First-principles data

[r2SCAN+SOC] orthorhombic AlIn3P2 (space group Ibam): formation energy = -0.1 eV per atom
[hybrid DFT (HSE06)] trigonal V2TiBaO8 (space group P-3m1): formation energy = -2.9 eV per atom
[PET-MAD-S 1.6 (machine-learned potential)] tetragonal BiZnBaF (space group P4/nmm) (remark: without LO-TO splitting): highest zone-center phonon frequency = 228 cm⁻¹
[DFT (PBEsol)] tetragonal PbLi2GeSe4 (space group I-42m) (remark: without LO-TO splitting): highest zone-center phonon frequency = 362 cm⁻¹
[MS0] orthorhombic ZnCdPt2 (space group Pmmm), fixed Pt2AgZn cell: density of states within about 0.2 eV of the Fermi level = 0.255 states/eV per atom, mean Fermi velocity = 10.13 10⁵ m/s
[PET-OMAD-S+D3(BJ) (machine-learned potential)] monoclinic In4SeS3 (space group Cm): volume = 25 Å³ per atom
[DSH] trigonal Zn7MgS5Se3 (space group P3m1): computed band gap = 3.3 eV
[rev-vdW-DF2] L12 Ir3Nb: volume = 15 Å³ per atom [measured: volume = 14.72 Å³/atom (diffraction)]
[DFT (PBEsol)] hexagonal Ti2GeN (space group P6_3/mmc): elastic constant C33 = 318.1 GPa, elastic constant C44 = 134.4 GPa, Poisson's ratio (Hill average) = 0.272, longitudinal speed of sound in a polycrystal = 7.162 km/s, transverse speed of sound in a polycrystal = 4.005 km/s, elastic Debye temperature = 572.1 K
[TASK] tetragonal aluminum thiophosphate (space group I-4): mean electron effective mass = 0.88 electron masses
[DFT (LDA)] trigonal Zr2Hf3SSe9 (space group P3m1): volume = 23 Å³ per atom
[PET-OMAD-S (machine-learned potential)] Ga3B2P3Sb2 (space group R3m), +1% biaxial strain in the (0001) plane, other dimensions held: energy relative to the unstrained cell = 2.126 meV/atom, mean in-plane stress, positive in tension = 1.760 GPa